Computed values

ScInS2 (space group P63/mmc), (0001) surface by r2SCAN meta-GGA (remark: may be polar) => surface energy 0.58 J/m²
GaGe3Sb (space group Imma) by r²SCAN+rVV10 => shear modulus 40 GPa, Young's modulus 98 GPa
CoNi6Ga (space group P4/mmm) by r2SCAN meta-GGA => energy of formation -0.13 eV per atom
TiCrF₈ (space group P2₁, no. 4) by r²SCAN+U+rVV10 => volume 11.8 Å³ per atom
ZnTe (space group Pnnm) by r²SCAN+rVV10 => volume 28.4 Å³ per atom [expt.: ZnTe (F-43m): volume 28.22 Å³/atom (diffraction)]
Sc2Ir2B (space group Pnma) by r2SCAN meta-GGA => net moment 0.00 μB per atom
C38-type AlMnGe by r2SCAN meta-GGA => density 5.76 g/cm³, energy above competing phases 20 meV/atom, cohesive energy 3.76 eV/atom, states at Fermi level 0.31 per eV per atom [expt.: density 5.65 g/cm³ (tetragonal)]
GaMnB (space group C2/m, no. 12) by r2SCAN meta-GGA => volume 12.1 Å³ per atom
Mn₄VNb (space group F4̄3m, no. 216) by r2SCAN meta-GGA => net moment 0.00 μB per atom
Hf3Cr3Si3H2 (space group Pmmn) by r2SCAN meta-GGA => shear modulus 90 GPa, Young's modulus 223 GPa
ordered PdSe₀.₅S₀.₅ (space group I4/mmm, no. 139) by r²SCAN+rVV10 => net moment 0.00 μB per atom
SnFeMnSe₃ (space group C2/m, no. 12) by r²SCAN+rVV10 => net moment 0.00 μB per atom
CuScGe (space group F4̄3m, no. 216) by the relaxation of a second structure type (r²SCAN) => theoretical functional's gap in the ZrBeSi-type form 0.00 eV
BiNbO4 (space group P21) by r2SCAN meta-GGA => density 5.35 g/cm³, cohesive energy 5.51 eV/atom [expt.: BiNbO4 (phase not stated): density 7.297 g/cm³ (from XRD lattice parameters)]
Hf4W14Bi (space group P4/mmm), no spin by r2SCAN meta-GGA => volume 18.5 Å³ per atom
Fe₂(SO₄)₂(OH)₂·7H₂O (space group P1, no. 1) by r²SCAN+U+rVV10 => shear modulus 14 GPa, Young's modulus 38 GPa
SrW5Ge3 (space group P21/m) by r2SCAN meta-GGA => volume 19.0 Å³ per atom
ordered Tm₂Se₁.₅S₁.₅ (space group I2₁3, no. 199) by r2SCAN meta-GGA (remark: 4f levels left out) => theoretical band gap 2.39 eV
Ga₂Zn₂MnP₄ (space group P4̄2₁m, no. 113) by r²SCAN+rVV10 => largest atomic moment 3.69 μB, magnetisation 0.00 T, lead of parallel spins over the best other order -341 meV per magnetic atom
ZrMnO₃ (space group R3̄, no. 148) by r²SCAN+U => density 5.23 g/cm³, energy above competing phases 40 meV/atom
WNiCu₂S₅ (space group Ibam, no. 72) by r²SCAN+rVV10 => energy of formation -0.43 eV per atom
Al₂ScN₃ (space group P6₃mc, no. 186) by r2SCAN meta-GGA => density 3.53 g/cm³, energy above competing phases 162 meV/atom, cohesive energy 5.91 eV/atom
Zn₃TeSe₂O₄ (space group P2₁, no. 4) by r²SCAN+rVV10 => density 5.65 g/cm³, energy above competing phases 150 meV/atom, cohesive energy 3.47 eV/atom
FeCoZnCuS₄ (space group P4̄2₁m, no. 113) by r²SCAN+rVV10 => volume 18.2 Å³ per atom
Pd₁₃Co₂Ti₃Hf₂ (space group P4/mmm, no. 123), double counting: fixed, bands: pbesol, kelvin: 600 by PBEsol+DMFT at 600 K with a fixed double counting, paramagnetic => paramagnet's gap by DMFT 0.0 eV, mass enhancement by DMFT 2.05, electronic heat capacity coefficient γ by DMFT, per formula unit 52.8 mJ/(mol K²), paramagnet's largest lasting local moment along one axis by DMFT 0.73 μB, largest instantaneous local moment along one axis by DMFT 1.62 μB
Fe₂AgNaS₄ (space group Pc, no. 7) by r2SCAN meta-GGA => largest atomic moment 3.43 μB, lead of parallel spins over the best other order -513 meV per magnetic atom
NbO₂ (space group Pbca, no. 61) by r2SCAN meta-GGA => volume 10.9 Å³ per atom [expt.: NbO2 (I41/a): volume 11.68 Å³/atom (diffraction)]
Be₂Co₃V (space group Cmcm, no. 63) by r2SCAN meta-GGA => density 7.12 g/cm³, energy above competing phases 34 meV/atom, cohesive energy 4.63 eV/atom, states at Fermi level 0.11 per eV per atom
Pb2Tc3O8 (space group P2/m), (100) surface by r2SCAN meta-GGA (remark: may be polar) => surface energy 0.97 J/m²
CuNi₂Mo (space group Pmmm, no. 47) by r2SCAN meta-GGA => energy of formation 0.04 eV per atom
Be₆MoC₄ (space group P3m1, no. 156) by a learned potential, on a structure that the potential relaxed and DFT didn't => volume by a learned potential, on a structure that it relaxed and DFT didn't 7.35 Å³ per atom, formation energy by a learned potential, on a structure that it relaxed and DFT didn't -0.254 eV per atom, energy above rivals by a learned potential, on a structure that it relaxed and DFT didn't 63 meV per atom
VBeCsS₃ (space group R3m, no. 160) by r2SCAN meta-GGA (remark: the magnetic order is undecided) => net moment 0.33 μB per atom